First-principles data

Formula; Symmetry; Functional; Remark; Formation energy from the elements [eV/atom]; expt.
Ta2NbAu6Ga3; Cmmm; DFT-PBEsol; -; -0.13; -
Mo4AlPt3; Amm2; DFT-PBEsol; -; -0.31; -
MgIn2Se2S2; P1; PET-MAD-S 1.6 (machine-learned potential); -; -0.98; -
Hf3Te2SeH3I3; Cm; rVV10; -; -0.89; -
Mg2ZrO4; Imma; DFT (r2SCAN); -; -3.22; -
ordered Mo0.25W0.75SSe; P1; r²SCAN+rVV10; -; -0.83; -
MnCo3Se4; P-43m; MACE-MPA-0 (machine-learned potential); -; -0.28; -
VCrIr3Fe3; P-6m2; DFT (r2SCAN); doubtful; -0.20; -
K2TlCl3; Immm; r²SCAN+SOC; -; -1.85; -
MgCu2VTe4; I-42m; hybrid DFT (HSE06); -; -0.44; -
RbAlSiO4; I-4; SCAN+rVV10; -; -3.10; -
ZrPt2Se6; P-3m1; r²SCAN-L; doubtful: it includes the strain energy of another functional's geometry; -0.76; -
Sc3InO6; R-3; TM; -; -3.11; -
dipotassium monosulfide; P42/mnm; hybrid DFT (HSE06); -; -1.04; K2S (Fm-3m): formation enthalpy -376.6 kJ/mol (298 K, review of thermochemical data)
ditin trioxide; P21/c; r²SCAN+rVV10; -; -1.64; -
BaAuAgSnGe; C2; hybrid DFT (HSE06); -; -0.46; -
ordered AgInTe1.5Se0.5; C2; hybrid DFT (HSE06); -; -0.44; -
SnSi2Ge3; I-4m2; DFT-PBEsol; -; 0.07; -
PdMn7; Fm-3m; MACE-MPA-0 (machine-learned potential); -; 0.05; -
MoV5; Cmmm; PET-OMat-S (machine-learned potential); -; -0.04; -
ordered Sn0.5Si0.5PbO4; Immm; hybrid DFT (HSE06); -; -1.35; -
Zr3Nb3SiAs2; P-62m; MS-PBEl; doubtful: it includes the strain energy of another functional's geometry; -0.79; -
Cd2HgSSe2; P1; MACE-MPA-0 (machine-learned potential); -; -0.49; -
NbRh; P21/m; SCAN+rVV10; doubtful: it includes the strain energy of another functional's geometry; -0.51; -